Formula  Space group  System  Theory  Remark  Calculated bandgap [eV]  experiment
C6Al2Cl10N2S4  P-1  at 3 GPa  r2SCAN+rVV10  -  1.00  -
Sn2SiSSe5  P3m1  -  revTPSS  -  0.27  -
La2GeBr2  R-3m  -  r2SCAN+D3(BJ)  -  0.65  -
zirconium titanium tin sulfide (ZrTiSnS6)  R3  -  rev-vdW-DF2  -  0.21  -
indium gallium selenide (In5Ga3Se8)  Pm  same cell size and shape as In5Ga3S8  r2SCANh  -  1.07  -
SrGeCl6  Fm-3m  -  DD-RSH-CAM  -  5.34  -
β-MoNi4  -  under biaxial strain of +1% in the (110) plane  PBEsol  -  0.00  unstrained MoNi4 (I4/m): band gap = 0 eV (metallic, no gap)
Mn3Co  I4/mmm  -  PBEsol  -  0.00  -
SrTaBiO6  P312  -  PBEsol  -  1.51  -
scandium indium aluminum nitride (ScInAl2N4)  C2/m  -  HSE06  -  3.20  -
magnesium gallium fluoride (MgGaF5)  C2/c  under biaxial strain of -1.2% in the (100) plane  GW (G0W0@HSE06)  -  10.68  -
WNb2S2Te4  P3m1  -  HSE06+D3(BJ)  -  0.00  -
PbSi4C  P3m1  -  HSE06  -  0.00  -
Sn4ZnSe2Te3  R3m  -  evGW0@r2SCAN  -  0.40  -
sodium chromium hafnium telluride (NaCrHfTe4)  Cm  AFM, alternating (001) planes  HISS  -  0.85  -
Mg2Cd2SSe2Te  Amm2  -  vdW-DF-C09  -  1.09  -
hafnium niobium fluoride (HfNbF6)  Fm-3m  -  WC  doubtful: a missing or small moment may come from starting with too little spin, or none  0.00  -
hafnium titanium iron germanide (Hf2TiFe4Ge4)  Immm  -  PBEsol+DMFT  -  0.00  -
hafnium niobium telluride (Hf2Nb3Te4)  Cm  -  HISS  -  0.00  -
BaSb3  P21/c  -3.6% biaxial strain in the (001) plane  PBEsol  doubtful: the gap is so narrow that the bands may be crossed or inverted  0.09  -
francium mercury copper sulfide (FrHgCu2S2)  C2/m  -  HSE06  -  0.00  -
Ga2TeS  R3m  -  sX-LDA  -  1.08  -
C14H14Cl2N2OZn  P-1  -  M06-2X  -  5.26  -
Ti4IrNiAl6  Imm2  -  HSE06  -  0.00  -
intermetallic Cu3Co4Ru  Cm  same cell size and shape as Rh3Co4Ru  HSEsol  -  0.00  -
scandium gallium nitride (Sc5GaN6)  P4/mmm  -  r²SCAN  -  0.49  -
ZrPdPb  F-43m  on the lattice of TiPdPb  GLLB-SC  -  0.38  -
intermetallic RuCu3Al3  R3m  under uniaxial strain of -1% in the [11-20] direction  HSE06  -  0.00  -
magnesium zinc chloride (MgZn2Cl6)  C2/m  ε_biax = -2.25% in the (001) plane, all other strains zero  PBE0  -  6.76  -
copper telluride (Cu3Te2)  Cmcm  -  PBEsol  -  0.00  -
Pd3NiGe4  Pm  -  BEEF-vdW  -  0.00  -
lanthanum lutetium copper oxide (LaLuCu2O5)  Cm  under uniaxial strain of +2.4% in the [010] direction  PBEsol  -  0.00  -